Simulation summary

Within GW (G0W0 from PBE), TlGaF4 in I-4m2 is found to have a calculated smallest direct gap of 7.868 eV. Sn3SiO8 in C2/m was studied in optB88-vdW, where its calculated smallest direct gap equals 1.464 eV. antifluorite Li2S in Fm-3m (+2% biaxial strain in the (001) plane, other dimensions held) was studied in GW (G0W0 from PBE), where its calculated smallest direct gap equals 5.821 eV. ScTaO4 in P-4m2 was studied in SCAN, where its calculated smallest direct gap equals 3.271 eV. AlBN2 in P3m1 was studied in PBEsol, where its calculated smallest direct gap equals 4.990 eV. Within GW (G0W0 from PBEsol), S in P3_221 is found to have a calculated smallest direct gap of 4.565 eV. Ta3SbO10 in Pm was studied in HSE06@PBE, where its calculated smallest direct gap equals 3.910 eV. Within LDA, Mn2P2S3Se3 in R3 is found to have a calculated smallest direct gap of 0.983 eV. Measurements on MgSnN2 (alloy, Fm-3m) find a band gap of 2.3 eV. MgSnN2 in P3m1 was studied in HSE06, where its calculated smallest direct gap equals 0.611 eV. Within PBE0@PBE, Ga3P2As in P-4m2 (+2.25% [100] uniaxial strain) is found to have a calculated smallest direct gap of 2.488 eV. Within PBE, NaAlTe2 in I4/mcm (+4.5% uniaxial strain along [100]) is found to have a calculated smallest direct gap of 1.296 eV. Sc8AlInN10 in R-3m (external pressure of 3 GPa) was studied in HSE06, where its calculated smallest direct gap equals 2.343 eV. Within HSE06+D3(BJ), CdZnO2 in P3m1 is found to have a calculated smallest direct gap of 1.465 eV. Measurements on MgSiO3 (enstatite, Pbca) find a band gap of 8.8 eV (300 K, normal-incidence specular reflectance). MgSiO3 in Imm2 (input geometry with Cm symmetry) was studied in PBE, where its calculated smallest direct gap equals 4.680 eV. Within HSE06, a sheet of AlP is found to have a calculated smallest direct gap of 3.438 eV. Experiment gives ZnTe (P63mc) a band gap of 2.3 eV (nanostructure, micro-photoluminescence of single nanowires at room temperature). Within PBE+D3(BJ), hexagonal ZnTe in P6_3mc ((0001) biaxial strain, ε = +1.5%) is found to have a calculated smallest direct gap of 1.276 eV. In4Al2P5Sb in Pm (-4.5% uniaxial strain along [001], other dimensions held) was studied in PBE+D3(BJ), where its calculated smallest direct gap equals 0.471 eV. SrAg4PbO4 in C2 was studied in HSE06@PBE, where its calculated smallest direct gap equals 3.062 eV. Within PBE0@PBE, TaNbO5 in Cm (sheared by +4.5% between the [100] and [010] axes) is found to have a calculated smallest direct gap of 5.561 eV. Within PBE, LiHV2O6 in R3 (using the LiHNb2O6 cell parameters) is found to have a calculated smallest direct gap of 2.600 eV. Si7Ge in P-43m ((001) biaxial strain, ε = -1.2%) was studied in GW (G0W0 from PBE), where its calculated smallest direct gap equals 0.759 eV. When SnO2 (Pbcn) is measured, the band gap is 3.74 eV (film, optical transmission). α-PbO2-type SnO2 in Pbcn was studied in LAK, where its calculated smallest direct gap equals 1.994 eV. Li2PdO2 in Immm was studied in GW (G0W0 from PBEsol), where its calculated smallest direct gap equals 3.434 eV. In experiments on AlAs (zinc blende, F-43m), the smallest direct gap is 2.9 eV (photoresponse of surface barrier contact). wurtzite AlAs in P6_3mc was studied in GW (G0W0 from LDA), where its calculated smallest direct gap equals 2.231 eV.